Li3N (P6/mmm)
functional: r²SCAN
volume: 11 Å³/atom
observed: volume = 11.36 Å³/atom (diffraction)